First-principles data

Calculations on Br$_3$CsIn (Fm-3m) with PBEsol yield a volume per atom of 36.7 Å3/atom.
Calculations on CCdN$_2$ (11-20) (R-3m) (film thickness 15.9 Å) with PET-OMAD-S (machine-learned potential) yield an E$_{surf}$ of 0.46 J/m2.
With LDA, we obtain for a neutral Pt-on-Au antisite (next to 5 Ag, 7 Au and 1 Pt) in PtAu8Ag6 (R-3) (30-atom cell) a density of states within about 0.4 eV of the Fermi energy of 0.295 states/eV per atom.
With r²SCAN+rVV10, we obtain for As substituting for P in MgHgSn2P4 (I-4) (1 in 16) a ΔE$_{sub}$ of 0.01 eV.
Calculations on BaO$_8$Rh$_4$ (R-3m) with r2SCAN yield a lattice parameter a of 6.132 angstrom and a length of lattice vector c of 18.28 angstrom.
Calculations on Si substituting for Ge in Hf2Ge (I4/mcm) (1 in 8) with MS0 yield a density of states within about 0.4 eV of the Fermi energy of 0.430 states/eV per atom.
Calculations on Hf2S3Se (P3m1) with HSE12 yield a calculated widest DOS gap near the Fermi level E$_F$ of 1.627 eV and a calculated energy gap between occupied and unoccupied states of 1.627 eV.
With PBEsol, we obtain for Si substituting for As in AsB$_4$PSb$_2$ (Pmm2) (on 1 of 8 sublattice sites) (remark: doubtful) a ΔE$_{sub}$ of 0.24 eV.
Calculations on CrNiP (Pnma) with HSE12s (remark: not the ground state) yield a net magnetization of 1.01 μB per atom. In experiments on CrNiP (Pnma), the saturation moment per atom is 0.272 μB (polycrystal, 4.2 K, SQUID magnetometry).
Calculations on B$_2$CoLaRu (100) (I-4m2) (film thickness 5.6 Å) with HISS+SOC (remark: doubtful: it includes the strain energy of another functional's geometry) yield an E$_{surf}$ of 2.50 J/m2.
Calculations on a (100) film of Ta7Mo (about 9 Å thick ({110} on the underlying cubic axes), with W for the outermost Mo) with r2SCAN yield a density of states within about 0.2 eV of the Fermi energy of 1.116 states/eV per atom.
With r2SCAN, we obtain for NbO$_4$Zr (I4$_1$md) a lattice parameter a of 6.830 angstrom, a length of lattice vector c of 6.364 angstrom, a D$_{calc}$ of 5.551 g/cc, a ⟨d$_{NN}$⟩ of 2.039 angstrom and a minimum nearest-neighbour distance of 2.007 angstrom.